Relaxed structures from a DFT study of Fe on Al's site in AlN (P63mc)

They can include metastable forms, forms that only their symmetry keeps from distorting, and reference structures, such as a clean host or a free molecule. Many lattices were held, and may come from another functional.

A supercell with the defect (35 Al, 1 Fe and 36 N atoms, charge +2, net moment 3 μB), relaxed in r2SCAN:
72
Lattice="9.3154 0 0 4.6577 8.0673 0 0 0 9.952" pbc="T T T"
Al 3.153 1.819 0.026
Al 6.161 1.827 0.027
Al 4.654 4.491 0.01
Al 7.707 4.488 0.029
Al 10.917 4.485 0.028
Al 6.21 7.13 0.026
Al 12.425 7.132 0.027
Al 9.315 7.169 0.019
N 9.318 1.781 1.811
N 3.114 1.798 1.906
N 6.201 1.8 1.906
N 4.655 4.487 1.906
N 7.757 4.479 1.906
N 10.87 4.479 1.904
N 6.212 7.165 1.904
N 9.315 7.169 1.911
N 12.418 7.168 1.904
Al 1.609 0.868 2.49
Al 4.657 0.889 2.51
Al 7.706 0.87 2.491
Al 3.113 3.589 2.512
Al 6.198 3.591 2.512
Al 9.313 3.638 2.494
Al 4.657 6.271 2.511
Al 7.768 6.275 2.509
Al 10.861 6.275 2.508
N 1.545 0.902 4.374
N 4.657 0.896 4.4
N 7.769 0.903 4.375
N 3.104 3.588 4.402
N 6.207 3.588 4.401
N 9.314 3.573 4.378
N 4.656 6.279 4.403
N 7.761 6.273 4.401
N 10.868 6.273 4.401
Al 3.11 1.798 4.979
Al 6.203 1.799 4.979
Al 9.316 1.788 4.971
Al 4.656 4.486 4.989
Al 7.754 4.482 4.979
Al 10.872 4.482 4.981
Al 6.209 7.168 4.982
Al 9.314 7.171 4.989
Al 12.42 7.168 4.982
N 3.103 1.794 6.886
N 6.21 1.795 6.885
N 9.316 1.786 6.878
N 4.655 4.489 6.885
N 7.766 4.477 6.889
N 10.86 4.477 6.893
N 6.212 7.178 6.893
N 9.315 7.17 6.885
N 12.417 7.181 6.895
Al 1.559 0.901 7.426
Al 7.757 0.905 7.421
Al 9.312 3.575 7.408
Al 4.658 0.891 7.463
Al 3.11 3.588 7.464
Al 6.201 3.59 7.463
Al 4.657 6.276 7.466
Al 7.769 6.276 7.462
Al 10.86 6.276 7.463
N 1.564 0.922 9.397
N 4.661 0.889 9.366
N 7.757 0.939 9.395
N 9.303 3.531 9.389
N 3.111 3.586 9.366
N 6.197 3.59 9.365
N 4.657 6.286 9.368
N 7.769 6.265 9.368
N 10.864 6.267 9.369
Fe 9.319 1.772 9.927

A supercell with the defect (95 Al, 1 Fe and 96 N atoms, charge +2, net moment 3 μB), relaxed in r2SCAN:
192
Lattice="12.4205 0 0 6.2102 10.7565 0 0 0 14.928" pbc="T T T"
Al 3.14 1.814 0.024
Al 6.212 1.797 0.008
Al 9.283 1.839 0.026
Al 4.661 4.484 0.008
Al 7.747 4.49 0.008
Al 10.815 4.523 0.024
Al 14.009 4.507 0.025
Al 6.209 7.15 0.008
Al 9.312 7.169 0.007
Al 12.418 7.181 0.011
Al 15.53 7.171 0.007
Al 7.768 9.791 0.023
Al 17.1 9.804 0.025
Al 10.874 9.853 0.011
Al 13.975 9.861 0.012
N 12.429 1.802 1.809
N 3.107 1.792 1.902
N 6.212 1.793 1.901
N 9.317 1.799 1.902
N 4.653 4.479 1.903
N 7.76 4.481 1.903
N 10.858 4.49 1.905
N 13.975 4.486 1.903
N 6.208 7.168 1.904
N 9.312 7.17 1.903
N 12.42 7.172 1.906
N 15.527 7.172 1.902
N 7.764 9.848 1.903
N 10.868 9.859 1.906
N 13.977 9.862 1.906
N 17.084 9.858 1.902
Al 1.603 0.86 2.492
Al 4.671 0.891 2.504
Al 7.755 0.894 2.504
Al 10.822 0.869 2.495
Al 3.112 3.59 2.509
Al 6.208 3.586 2.502
Al 9.305 3.596 2.511
Al 12.415 3.65 2.493
Al 4.657 6.272 2.502
Al 7.761 6.273 2.502
Al 10.865 6.291 2.506
Al 13.975 6.29 2.504
Al 6.213 8.948 2.511
Al 9.327 8.954 2.506
Al 12.423 8.966 2.502
Al 15.519 8.958 2.504
N 1.541 0.902 4.371
N 4.656 0.897 4.394
N 7.767 0.899 4.395
N 10.881 0.904 4.372
N 3.104 3.585 4.395
N 6.209 3.585 4.395
N 9.315 3.587 4.397
N 12.42 3.574 4.372
N 4.657 6.274 4.396
N 7.763 6.275 4.396
N 10.869 6.275 4.397
N 13.973 6.274 4.395
N 6.211 8.963 4.397
N 9.315 8.966 4.396
N 12.423 8.966 4.396
N 15.53 8.967 4.395
Al 3.108 1.796 4.988
Al 6.211 1.794 4.991
Al 9.313 1.797 4.99
Al 12.422 1.794 4.999
Al 4.659 4.482 4.992
Al 7.758 4.483 4.992
Al 10.863 4.485 4.989
Al 13.977 4.484 4.989
Al 6.209 7.166 4.992
Al 9.313 7.17 4.992
Al 12.421 7.174 4.992
Al 15.527 7.171 4.992
Al 7.762 9.854 4.989
Al 10.87 9.86 4.991
Al 13.973 9.861 4.991
Al 17.081 9.856 4.99
N 3.1 1.79 6.883
N 6.21 1.791 6.887
N 9.32 1.79 6.884
N 12.421 1.793 6.89
N 4.654 4.48 6.887
N 7.762 4.48 6.887
N 10.87 4.479 6.884
N 13.969 4.479 6.883
N 6.209 7.171 6.887
N 9.314 7.17 6.886
N 12.42 7.171 6.887
N 15.525 7.171 6.887
N 7.762 9.863 6.883
N 10.868 9.86 6.886
N 13.974 9.861 6.886
N 17.079 9.865 6.884
Al 1.555 0.894 7.479
Al 4.659 0.895 7.474
Al 7.762 0.896 7.474
Al 10.867 0.895 7.48
Al 3.104 3.585 7.474
Al 6.209 3.585 7.475
Al 9.315 3.586 7.473
Al 12.42 3.589 7.479
Al 4.656 6.274 7.475
Al 7.762 6.274 7.474
Al 10.868 6.277 7.473
Al 13.973 6.276 7.474
Al 6.21 8.962 7.472
Al 9.317 8.963 7.473
Al 12.421 8.964 7.474
Al 15.525 8.963 7.474
N 1.554 0.894 9.382
N 4.657 0.897 9.377
N 7.765 0.898 9.376
N 10.869 0.897 9.385
N 3.102 3.583 9.38
N 6.209 3.585 9.375
N 9.316 3.586 9.376
N 12.42 3.588 9.382
N 4.656 6.273 9.374
N 7.763 6.274 9.373
N 10.868 6.275 9.374
N 13.973 6.274 9.376
N 6.21 8.963 9.375
N 9.316 8.964 9.373
N 12.422 8.965 9.373
N 15.528 8.964 9.376
Al 12.424 1.795 9.938
Al 3.109 1.792 9.957
Al 6.21 1.793 9.958
Al 9.311 1.795 9.953
Al 4.658 4.482 9.957
Al 7.758 4.483 9.955
Al 10.863 4.487 9.953
Al 13.974 4.486 9.957
Al 6.209 7.165 9.955
Al 9.313 7.17 9.955
Al 12.42 7.173 9.956
Al 15.526 7.17 9.957
Al 7.765 9.852 9.952
Al 10.869 9.858 9.956
Al 13.972 9.859 9.956
Al 17.078 9.854 9.952
N 3.099 1.788 11.875
N 6.21 1.79 11.862
N 9.321 1.794 11.871
N 12.426 1.796 11.861
N 4.652 4.478 11.86
N 7.759 4.48 11.857
N 10.864 4.483 11.866
N 13.967 4.48 11.874
N 6.207 7.166 11.857
N 9.313 7.169 11.857
N 12.419 7.172 11.859
N 15.524 7.171 11.862
N 7.761 9.855 11.865
N 10.868 9.858 11.859
N 13.975 9.861 11.859
N 17.083 9.862 11.87
Al 1.551 0.885 12.392
Al 4.663 0.889 12.439
Al 7.761 0.893 12.438
Al 10.876 0.898 12.376
Al 3.108 3.587 12.443
Al 6.208 3.585 12.441
Al 9.305 3.594 12.44
Al 12.412 3.591 12.395
Al 4.656 6.272 12.441
Al 7.761 6.273 12.44
Al 10.867 6.285 12.44
Al 13.97 6.283 12.44
Al 6.213 8.948 12.439
Al 9.323 8.957 12.439
Al 12.422 8.965 12.442
Al 15.522 8.963 12.438
N 4.652 0.892 14.344
N 7.782 0.898 14.343
N 3.096 3.581 14.346
N 6.206 3.583 14.343
N 9.31 3.597 14.342
N 4.653 6.272 14.343
N 7.764 6.274 14.343
N 10.869 6.284 14.342
N 13.967 6.275 14.344
N 6.216 8.949 14.341
N 9.322 8.962 14.342
N 12.428 8.969 14.345
N 15.536 8.978 14.343
N 1.522 0.864 14.369
N 10.918 0.918 14.362
N 12.384 3.582 14.373
Fe 12.439 1.806 14.895

A supercell with the defect (35 Al, 1 Fe and 36 N atoms, charge +2, net moment 3 μB), relaxed in HSE06 with r2SCAN's correction to the forces for the k-mesh:
72
Lattice="9.3133 0 0 4.6567 8.0656 0 0 0 9.9491" pbc="T T T"
Al 6.151 1.797 0.02
Al 3.16 1.852 0.033
Al 4.674 4.496 0.011
Al 7.714 4.474 0.033
Al 10.939 4.489 0.03
Al 6.191 7.132 0.033
Al 12.394 7.124 0.021
Al 9.307 7.165 0.019
N 9.299 1.776 1.822
N 3.111 1.804 1.91
N 6.19 1.793 1.903
N 4.666 4.488 1.906
N 7.763 4.473 1.904
N 10.875 4.475 1.907
N 6.208 7.172 1.903
N 9.308 7.164 1.911
N 12.409 7.153 1.903
Al 1.612 0.877 2.495
Al 4.654 0.889 2.51
Al 7.693 0.859 2.482
Al 3.124 3.596 2.514
Al 6.204 3.584 2.511
Al 9.324 3.64 2.497
Al 4.655 6.273 2.512
Al 7.766 6.273 2.509
Al 10.858 6.272 2.509
N 1.547 0.908 4.378
N 4.657 0.897 4.399
N 7.767 0.901 4.366
N 3.117 3.594 4.399
N 6.217 3.588 4.402
N 9.32 3.573 4.379
N 4.663 6.283 4.403
N 7.761 6.273 4.403
N 10.867 6.274 4.399
Al 3.114 1.804 4.975
Al 6.204 1.796 4.979
Al 9.304 1.785 4.967
Al 4.665 4.488 4.989
Al 7.76 4.48 4.982
Al 10.879 4.482 4.976
Al 6.21 7.17 4.984
Al 9.314 7.169 4.988
Al 12.417 7.165 4.98
N 3.101 1.8 6.878
N 6.203 1.789 6.884
N 9.295 1.777 6.872
N 4.667 4.49 6.884
N 7.775 4.471 6.901
N 10.867 4.472 6.881
N 6.211 7.187 6.904
N 9.309 7.166 6.885
N 12.411 7.169 6.887
Al 1.552 0.923 7.398
Al 7.74 0.889 7.44
Al 9.331 3.566 7.392
Al 4.65 0.891 7.46
Al 3.122 3.595 7.46
Al 6.208 3.582 7.464
Al 4.655 6.278 7.465
Al 7.768 6.275 7.463
Al 10.857 6.27 7.46
N 4.63 0.888 9.363
N 7.716 0.885 9.396
N 1.551 1.014 9.39
N 9.39 3.511 9.382
N 3.139 3.607 9.361
N 6.215 3.575 9.366
N 4.654 6.294 9.367
N 7.757 6.265 9.371
N 10.847 6.253 9.364
Fe 9.278 1.757 9.918

A supercell with the defect (35 Al, 1 Fe and 36 N atoms, charge +2, net moment 3 μB), relaxed in PBEsol with r2SCAN's correction to the forces for the k-mesh:
72
Lattice="9.3391 0 0 4.6695 8.0879 0 0 0 9.9644" pbc="T T T"
Al 6.168 1.808 0.028
Al 3.166 1.858 0.024
Al 4.693 4.512 0.011
Al 7.749 4.48 0.024
Al 10.968 4.499 0.022
Al 12.434 7.142 0.029
Al 6.21 7.167 0.023
Al 9.335 7.186 0.019
N 9.292 1.764 1.797
N 3.11 1.806 1.908
N 6.2 1.797 1.913
N 4.676 4.499 1.911
N 7.782 4.482 1.904
N 10.898 4.481 1.906
N 6.221 7.192 1.903
N 9.331 7.183 1.915
N 12.439 7.168 1.913
Al 1.597 0.883 2.49
Al 4.658 0.889 2.515
Al 7.712 0.859 2.493
Al 3.128 3.604 2.513
Al 6.221 3.594 2.516
Al 9.343 3.632 2.492
Al 4.667 6.29 2.516
Al 7.783 6.289 2.508
Al 10.882 6.283 2.513
N 1.548 0.912 4.38
N 4.668 0.899 4.408
N 7.783 0.901 4.381
N 3.125 3.604 4.405
N 6.234 3.596 4.412
N 9.344 3.58 4.382
N 4.675 6.302 4.413
N 7.781 6.289 4.409
N 10.896 6.29 4.408
Al 3.118 1.809 4.979
Al 6.221 1.799 4.99
Al 9.327 1.788 4.975
Al 4.678 4.5 4.994
Al 7.784 4.491 4.99
Al 10.906 4.492 4.981
Al 6.227 7.193 4.991
Al 9.338 7.188 4.995
Al 12.45 7.186 4.991
N 3.114 1.806 6.887
N 6.226 1.793 6.903
N 9.326 1.785 6.881
N 4.684 4.504 6.894
N 7.8 4.484 6.914
N 10.901 4.486 6.89
N 6.231 7.209 6.916
N 9.337 7.186 6.895
N 12.447 7.193 6.907
Al 1.561 0.929 7.418
Al 9.363 3.577 7.412
Al 4.666 0.893 7.471
Al 7.774 0.898 7.459
Al 3.134 3.607 7.467
Al 6.228 3.594 7.475
Al 4.672 6.297 7.476
Al 7.792 6.294 7.473
Al 10.889 6.289 7.472
N 4.649 0.891 9.378
N 7.757 0.901 9.44
N 1.545 1.037 9.398
N 9.427 3.498 9.393
N 3.153 3.62 9.371
N 6.235 3.586 9.38
N 4.669 6.314 9.381
N 7.782 6.283 9.385
N 10.881 6.275 9.38
Fe 9.309 1.766 9.941
